ordered Cd$_{2}$PtIn$_{0.5}$Al$_{0.5}$ [P$\bar{6}$m2] | DFT (r2SCAN) | density of states within about 0.2 eV of the Fermi energy: 0.206 states/eV per atom
Ca$_{2}$Pd$_{2}$In [Immm] | DFT-PBEsol | intrinsic resistivity at 300 K: 12.8 μΩ·cm
NaTaO3 [Cmmm] | DFT (r2SCAN) | cell volume per atom: 12.8 Å³ per atom; vs expt.: NaTaO3 (Pnma): volume 12.54 Å³/atom (diffraction)
TaPt$_{5}$ [Cmmm], pressurized to 8 GPa | PET-MAD-S 1.6 (machine-learned potential) (remark: without LO-TO splitting) | ω$_{max}$(Γ): 188 cm^-1
Y$_{3}$O$_{4}$Br [P4/mmm] | rMS-RPBEl | calculated smallest valence-to-conduction band gap at the same k-point: 2.742 eV
Y$_{3}$PdCu$_{2}$ [P4/mmm] | DFT (r2SCAN) | E$_{form}$: -0.45 eV per atom
Ta$_{2}$ZnAl [Amm2] | BEEF-vdW | density of states within about 0.2 eV of the Fermi energy: 0.489 states/eV per atom | mean carrier speed at the Fermi energy: 3.731 10⁵ m/s
ordered Sr$_{0.5}$Ca$_{0.5}$PdO$_{3}$ [Amm2] | hybrid DFT (HSE06) | calculated band gap: 2.27 eV
RhPt$_{2}$Zn [Cmmm] | DFT-PBEsol | E$_{form}$: -0.30 eV per atom
TaCu2Al [Cmmm] | hybrid DFT (HSE06) | cell volume per atom: 14.0 Å³ per atom
Ag$_{3}$AuO$_{2}$ [R$\bar{3}$m] | MACE-MPA-0 (machine-learned potential) | bulk modulus B: 68 GPa
CuHfO$_{3}$ [R3c] | DFT (r2SCAN) | density of states within about 0.4 eV of the Fermi energy: 0.332 states/eV per atom | spin polarisation near the Fermi level: -96.82 % | highest Gamma-point phonon wavenumber of the calculated cell: 735.8 cm^-1 | largest on-site spin moment: 0.656 Bohr magnetons
TlLiCu2Br4 [I222] | vdW-DF-C09 | hole effective mass (harmonic mean over directions): 1.000 m0
Fe$_{2}$Pd$_{3}$Cu [P4/mmm] | hybrid DFT (HSE06) | net magnetization: 1.26 μB per atom
Sc$_{3}$Pd$_{2}$Zn [P4/mmm] | hybrid DFT (HSE06) | calculated band gap: 0.00 eV
LiBC$_{4}$As$_{4}$ [P$\bar{4}$3m] | r2SCAN+D3(BJ)-ATM | E$_{form}$: 1.05 eV per atom